Calculated properties

compound & space group & case & lab value & functional & result \\
\hline
monoclinic YCuTe$_{2}$ & P2/m & $\mathrm{P_{Te}}$ (next to 2 Cu), 1 in 16 & undoped YCuTe2 (low-temperature trigonal, P-3m1): band gap = 0.6 eV (ceramic) & DFT-r2SCAN & calculated widest gap near the Fermi level 0.481 eV; calculated gap between filled and empty levels 0.000 eV \\
Hg2Zn5Te7 & I-4m2 & neutral Zn vacancy (site 1 of 3), 28-atom cell & - & DFT-r2SCAN & calculated widest gap near the Fermi level 0.735 eV; calculated gap between filled and empty levels 0.000 eV \\
rhombohedral KNaSr$_{2}$Cl$_{6}$ & R3 & $\mathrm{Ba_{K}}$, 1 in 4 & - & r2SCAN+SOC & calculated widest gap near the Fermi level 5.516 eV; calculated gap between filled and empty levels 0.000 eV \\
Chevrel-phase Mo$_{3}$Te$_{4}$ & - & $\mathrm{S_{Te}}$ (3-fold site), 1 in 16 & undoped Mo3Te4 (hR15, R-3): band gap = 0 eV (a metal, no gap) & M06-2X & calculated widest gap near the Fermi level 1.513 eV \\